Computed values

## PbScO2F (P4mm)
r2SCAN results
magnetic moment: 0.0 Bohr magnetons per atom

## MoPt2-type VPt2
r2SCAN results
V/N: 15 Å³/atom
experiment: volume 14.39 Å³/atom (diffraction)